When Al1 N2 Sc1 [C2/m] ((001) plane strained biaxially by +1%) is calculated with DFT (PBEsol), the longest center-to-vertex distance in the Sc coordination polyhedron is 2.237 Å and the strain perpendicular to the (001) plane is -0.629 %.

When As2 Mn3 P2 W1 [Pm] is calculated with DFT-LDA, the magnetic moment is 0.62 μB/atom.

When Ga2 In1 N3 [P3m1] is calculated with DFT (PBEsol), the ρ is 6.464 g/cm^3, the average distance from each atom to its closest neighbor is 1.969 Å, the length of lattice vector a is 3.289 Å, the c is 8.125 Å and the mean distance d_avg of the 4 nearest atoms from the N site is 2.022 Å.

When Hf1 O6 Pb2 Ti1 [P4mm] is calculated with SevenNet-0 (machine-learned potential), the volume is 13.9 Å^3/atom.

We ran WC on Se5 V2 [I4/mmm] and found that its volume is 34.0 Å^3/atom.

We ran DFT (PBEsol) on Mn1 Se1 Te1 Zn1 [R-3m] (ferromagnetic (10-10) sheets with alternating magnetization) and found that its magnetic moment is 0.00 μB/atom.

We ran revTPSS on PtNiGeSi [P21/m] (+3% uniaxial strain along [010], other dimensions held) and found that its DOS near E_F (about ±0.2 eV) is 0.377 states/eV per atom.

When Pt1 Si1 Ti1 [F-43m] (-0.5% strain applied along the [001] axis) is calculated with GW (G₀W₀@PBEsol), the computed band-gap energy is 1.25 eV.

When La2 O6 Ti1 Zn1 [Fm-3m] is calculated with DFT (PBEsol) (remark: doubtful), the hole conductivity effective mass (directional harmonic mean) is 0.759 m₀.

We ran GFN1-xTB (tight binding) on an ultrathin sheet of S2 W1 (under an in-plane biaxial strain of -0.8%) and found that its strain-induced change in total energy is 1.693 meV per atom and its mean in-plane 2D stress (positive = tensile) is -1.156 N/m.

When Co2 Mo1 [P63/mmc] is calculated with WC, the DOS near E_F (about ±0.4 eV) is 1.529 states/eV per atom.

We ran DFT (PBE) on Al1 As3 Ga2 In3 P3 [P31m] ((0001) plane strained biaxially by -1%) and found that its strain perpendicular to the (0001) plane is 0.451 %.

When an ultrathin sheet of I4 Sn1 Zn1 is calculated with MACE-MPA-0 (machine-learned potential), the ΔH_f is -0.64 eV per atom.

We ran SevenNet-0 (machine-learned potential) on Co2 Ni1 Sn6 [P-3m1] and found that its C44 is 24.56 GPa.

We ran DFT-LDA on Cr3 Mn1 Nb1 Ta1 [R3m] and found that its DOS near E_F (about ±0.2 eV) is 1.410 states/eV per atom.

When L21 Ni2ZnGe (at p = 3 GPa) is calculated with r2SCAN meta-GGA, the lowest optical-branch frequency at the BZ center (negative for an imaginary mode) is 157.0 1/cm.

We ran DFT (PBEsol) on MgSiAs2O8 [Amm2] (+1% uniaxial strain along [010]) and found that its strain-induced change in total energy is 0.770 meV per atom and its uniaxial stress (tension positive) is 2.571 GPa.

When unstrained Cl1 Cu2 H3 O3 (R-3m) is measured, a = 6.827, c = 14.041 Å (diffraction). When Cl1 Cu2 H3 O3 [R-3m] ((10-10) plane strained biaxially by +0.8%) is calculated with r2SCAN meta-GGA, the c is 13.86 Å and the average distance from each atom to its closest neighbor is 1.331 Å.

When Ta2Ru2PtCo3 [C2/m] is calculated with r2SCAN meta-GGA (remark: doubtful: it includes the strain energy of another functional's geometry), the ΔH_f is -0.20 eV per atom.

We ran PBE+D3(BJ) on Hf1 S4 Sn1 [P-3m1] (+0.5% strain applied along the [11-20] axis) and found that its average transverse strain is -0.107 %.

We ran DFT (PBE) on CuAlSSe [R3m] (-2.25% biaxial strain in the (11-20) plane) and found that its volume is 20.3 Å^3/atom.

When Ge3N4 [P31c] (-1% uniaxial strain along [0001]) is calculated with HSE06@PBE, the computed smallest direct gap is 3.425 eV.

We ran DFT-LDA on Co3 Cu3 La2 [Pmmm] ((001) plane strained biaxially by -2.4%) and found that its volume is 14.3 Å^3/atom.

We ran PBE+U on Mg3 Ni3 O8 V1 [C2/m] and found that its volume is 10.1 Å^3/atom.